DFT results

ThSi2-type YSi₂
functional: LDA
density of states within about 0.4 eV of the Fermi level: 0.445 states/eV per atom

cubic Ga1 Ni1 V6 (Pm3̄), 1/1 superlattice
functional: PET-OMat-S (machine-learned potential)
bulk modulus: 172 GPa

tetragonal Pd1 Pt1 V6 (P4̄m2), 2/2 superlattice
functional: r2SCAN
density: 9.218 g/cm³
mean distance to the nearest neighbour: 2.458 Å
lattice constant a: 4.783 Å
lattice constant c: 9.564 Å
mean distance from Pt to its 12 nearest neighbours: 2.670 Å
mean distance from Pd to its 12 nearest neighbours: 2.677 Å

orthorhombic Co1 Ge1 Mn1 (Pnma)
functional: r2SCAN
net magnetic moment: 1.34 μB/atom
experimental value: saturation moment per atom 1.38 μB (TiNiSi type, approximate)

TiB (Pnma)
functional: TPSS
density of states within about 0.4 eV of the Fermi level: 0.538 states/eV per atom

orthorhombic Ba1 Ca1 Mg4 Sb4 (Cmmm), 1/1 superlattice
functional: PBEsol
volume: 28.6 Å³/atom

tetragonal Ge1 Ni1 Si1 (P4/nmm), 1/1 superlattice
functional: PBEsol
bulk modulus: 140 GPa

AgGaSeS (Pmm2), 1 + 1 superlattice
functional: PBEsol
elastic Debye temperature: 230.6 K

orthorhombic Cu1 Li1 P2 Sr2 (Pmm2), 1/1 superlattice
functional: r2SCAN
shear modulus (Hill average): 39.60 GPa
Young's modulus (Hill average): 96.22 GPa
Poisson's ratio (Hill average): 0.215
longitudinal speed of sound in a polycrystal: 5.255 km/s
transverse speed of sound in a polycrystal: 3.167 km/s
elastic Debye temperature: 374.6 K

tetragonal Ga2 La2 N2 Pd1 Pt1 (P4̄m2), 1/1 superlattice
functional: PET-OMat-S (machine-learned potential)
volume: 17.9 Å³/atom

galena (PbS) (Fm-3m)
functional: PBEsol
density: 7.731 g/cm³
mean distance to the nearest neighbour: 2.951 Å
lattice constant a: 5.902 Å
mean distance from S to its 6 nearest neighbours: 2.951 Å
experimental value: density 7500 kg/m³ (cubic, 299 K), a = 5.936 Å (halite, 298 K)

tetragonal As1 Bi1 Ga1 In1 (P4̄m2), 2/2 superlattice
functional: HSE06
calculated band gap: 0.00 eV

monoclinic Ag1 In1 S1 Se1 (Pc), 2/2 superlattice
functional: r2SCAN
mean distance from Se to its 4 nearest neighbours: 2.651 Å
mean distance from S to its 4 nearest neighbours: 2.531 Å

Pt3PdCoNiGe6 (Pm)
functional: HSE06
calculated band gap: 0.00 eV

CuBS2 (I-42d)
functional: GW (G0W0 from r2SCAN)
calculated band gap: 2.44 eV
experimental value: band gap 3.61 eV (powder, UV-Vis diffuse reflectance)

orthorhombic Mg2 S1 Se3 Zn2 (Fmm2), 1/1 superlattice
functional: r2SCAN
volume: 23.5 Å³/atom

trigonal Al1 Ba1 H1 Sn1 (P3m1)
functional: PBEsol
volume: 23.5 Å³/atom

CrWMn2O8 (Amm2), 1 + 1 superlattice
functional: PBEsol
net magnetic moment: 0.83 μB/atom

Pt2Mo-type MoNi₂
functional: PBEsol
formation energy: -0.11 eV/atom

tetragonal Co1 Ti4 (I4/m)
functional: LDA
density of states within about 0.4 eV of the Fermi level: 1.370 states/eV per atom

rhombohedral Al1 Co1 Ga1 Sc4 Zn1 (R3m), 1/1 superlattice
functional: SevenNet-0 (machine-learned potential)
elastic Debye temperature: 257.0 K

MgZnC (P4/nmm), 1 + 1 superlattice
functional: r2SCAN
volume: 12.2 Å³/atom

tetragonal As2 Ir3 La2 Ni1 P2 (P4̄m2), 1/1 superlattice
functional: MACE-MPA-0 (machine-learned potential)
volume: 17.9 Å³/atom

triclinic Ca1 Mo2 O8 Sr1 (P1̄), 2/2 superlattice
functional: r2SCAN+rVV10
remark: doubtful: it includes the strain energy of another functional's geometry
formation energy: -2.84 eV/atom

ZrVCN (Pmma)
functional: SevenNet-0 (machine-learned potential)
bulk modulus: 276 GPa

tetragonal Al2 As1 Sb1 (P4̄2₁m), 2/2 superlattice
functional: r2SCAN+D4
onset of strong absorption (10 per μm): 2.674 eV
reflectance at 589 nm: 31.31 %
refractive index at 589 nm: 3.540
extinction coefficient at 589 nm: 0.052
refractive index at 193 nm: 1.212
extinction coefficient at 193 nm: 2.417

tetragonal Mg1 Y2 Zn1 (P4/mmm)
functional: r2SCAN
calculated band gap: 0.00 eV

tetragonal Hf4 Sn1 Zn1 (P4/mmm), 1/1 superlattice
functional: SCAN
density of states within about 0.4 eV of the Fermi level: 0.592 states/eV per atom

RbZnAs (P63/mmc)
functional: LDA
highest zone-centre vibration of the computed cell: 248.1 cm⁻¹

Mn2Ga2Se5, sheet, two layers, parallel, Se over Se
functional: r2SCAN
density of states within about 0.2 eV of the Fermi level: 0.054 states/eV per atom
largest spin moment on one atom: 4.525 μB

cubic Co1 Ni3 Se4 (P4̄3m)
functional: HSE06
remark: doubtful
largest spin moment on one atom: 2.190 μB

1T-LiTiS₂
functional: PBEsol
volume: 15.3 Å³/atom
experimental value: volume 16.03 Å³/atom (diffraction)